Simulation summary

Task: estimate the LDA result for MgWRh2 (space group P4/mmm).
Answer: density of states within about 0.4 eV of the Fermi level 0.611 states/eV per atom

Q: What does HSE06 give for the (100) surface of BaInP (space group P4/nmm) (11.3 Å film)?
A: The density of states within about 0.2 eV of the Fermi level is 0.215 states/eV per atom.

Q: What does PET-MAD-S 1.6 (machine-learned potential) give for MoVP2 (space group P-3m1)?
A: The volume is 13.8 Å³ per atom.

Q: What does r²SCAN+rVV10 give for substitutional F on the Cl site (site 4 of 4) in W2NCl8 (space group P-1) (1 in 24)?
A: The substitution energy is -1.92 eV.

Q: What does r²SCAN give for a (100)-oriented surface of Al2CaTe4 (space group I422) (16.0 Å film)?
A: The ionization potential is 5.91 eV.

Q: What does PET-MAD-S 1.6 (machine-learned potential) give for a (100)-oriented surface of Ir5V (space group Cmmm) (7.6 Å film)?
A: The surface energy is 3.20 J/m².

Task: estimate the PBEsol result for Ge substituting for P in Na3InP2O8 (space group C2/m) (1 in 8).
Answer: net spin moment of the cell 1 μB and largest spin moment on one atom 0.431 μB

Task: estimate the rev-vdW-DF2 result for substitutional Sb on the Si site in NiIrSi (space group F-43m) (1 in 8) (remark: doubtful: it includes the strain energy of another functional's geometry).
Answer: substitution energy 2.24 eV

Q: What does HSE06 give for YSeO3F (space group P21/m)?
A: The lattice constant a is 4.391 Å, the lattice constant b is 7.006 Å, the lattice constant c is 6.563 Å, the density is 3.882 g/cm³, the mean distance to the nearest neighbour is 1.855 Å and the β of the conventional cell is 95.48 °.

Q: What does r²SCAN give for Ge substituting for Sn in NiAs-type PtSn (space group P63/mmc) (6.25% Ge)?
A: The lattice constant a is 4.119 Å, the lattice constant c is 5.471 Å, the mean distance from the doped site to its 6 nearest neighbours is 2.660 Å and the change in volume per atom is -0.988 %.

Q: What does vdW-DF3-opt2 give for bcc W?
A: The bulk modulus is 313 GPa.
In experiments on it, the bulk modulus is 307 GPa.

Q: What does r²SCAN give for Sc6SbSe5 (space group C2/m)?
A: The volume is 21.2 Å³ per atom.

Task: estimate the r²SCAN result for the neutral S vacancy in Cu3AsS4 (space group P-43m) (32-atom cell).
Answer: mean outward shift of the defect site's first shell of neighbours 0.392 Å and largest shift of a host atom 0.596 Å

Q: What does PET-OMat-S (machine-learned potential) give for Ba2SiTe4 (space group Ama2)?
A: The volume is 40.3 Å³ per atom.

Task: estimate the r²SCAN result for the (11-20) surface of InGa3N2Sb2 (space group R3m) (7.6 Å film).
Answer: ionization potential 4.75 eV

Task: estimate the DD-RSH-CAM result for Nb substituting for Sc (site 1 of 2) in Sc2S3 (space group Fddd) (1 in 16) (remark: doubtful).
Answer: calculated widest gap near the Fermi level 1.097 eV
Experimentally, undoped Sc2S3 (Fddd) has a band gap of 2.53 eV (powder, diffuse reflection spectroscopy).

Q: What does TASK give for the (100) surface of GeSi2 (space group P21/m) (11.0 Å film, hydrogen-capped)?
A: The electron affinity is 3.27 eV.

Task: estimate the PBEsol result for HfMnMgSe4 (space group Imma) (remark: doubtful: the average over energy may be far from the value at the Fermi level itself, and can even change the other way).
Answer: density of states within about 0.4 eV of the Fermi level 0.204 states/eV per atom

Task: estimate the r²SCAN result for a (101)-oriented surface of SnAu2Sr3 (space group P4/mmm) (7.2 Å film).
Answer: density of states within about 0.2 eV of the Fermi level 0.463 states/eV per atom

Q: What does MEAM (force field) give for Co2Ni4Al9 (space group R3)?
A: The volume is 13.9 Å³ per atom.

Q: What does r²SCAN give for a (11-20) film of Bi2SnHg (about 9 Å thick ({110} on the underlying cubic axes), with Cd for the outermost Hg)?
A: The work function is 4.27 eV.

Q: What does r²SCAN give for a (100)-oriented surface of Ga3ZnY4 (space group Imm2) (6.0 Å film)?
A: The calculated band gap is 0.00 eV.

Task: estimate the PBEsol result for a (001) film of AuAgIn (about 9 Å thick, with Ni for the outermost Au) (remark: doubtful).
Answer: density of states within about 0.2 eV of the Fermi level 0.570 states/eV per atom

Q: What does PET-OMat-S (machine-learned potential) give for a neutral H interstitial in Zr2O (space group P-31m) (27-atom cell, Zr-rich)?
A: The defect formation energy is -0.55 eV.

Q: What does PBEsol give for a neutral C interstitial in TaNb3C2N2 (space group P-6m2) (32-atom cell)?
A: The density of states within about 0.4 eV of the Fermi level is 0.314 states/eV per atom.

Task: estimate the r²SCAN result for a (100)-oriented surface of NiCs2Br5 (space group I4mm) (7.5 Å film).
Answer: ionization potential 6.32 eV

Task: estimate the r²SCAN result for the neutral Ba vacancy in CoBaSi (space group P4/nmm) (24-atom cell).
Answer: density of states within about 0.4 eV of the Fermi level 0.599 states/eV per atom, spin polarisation near the Fermi level -0.73 % and largest spin moment on one atom 0.079 μB

Q: What does r²SCAN give for Mg5Sb (space group Cmmm)?
A: The lattice constant a is 4.382 Å, the lattice constant b is 14.03 Å, the lattice constant c is 4.405 Å, the density is 2.985 g/cm³, the mean distance to the nearest neighbour is 3.107 Å and the shortest distance between two atoms is 3.107 Å.

Q: What does HISS give for Li substituting for Zn in PbCd2ZnSe4 (space group Cm) (1 in 4) (remark: doubtful: the run may have ended in a false, metastable or unconverged electronic or spin state)?
A: The calculated gap between filled and empty levels is 0.000 eV, the net spin moment of the cell is 0.000 μB and the largest spin moment on one atom is 0.090 μB.

Q: What does HSE06 give for a (001)-oriented surface of TiSrF6 (space group Fm-3m) (12.8 Å film)?
A: The ionization potential is 10.52 eV.

Task: estimate the AM05 result for substitutional Nb on the Hf site in IrHfCa (space group P4/nmm) (1 in 8) (remark: doubtful: it includes the strain energy of another functional's geometry).
Answer: substitution energy 0.87 eV

Task: estimate the MACE-MPA-0 (machine-learned potential) result for a neutral Cu interstitial in CsMnVCl6 (space group P312) (27-atom cell, from the pure elements).
Answer: defect formation energy 0.79 eV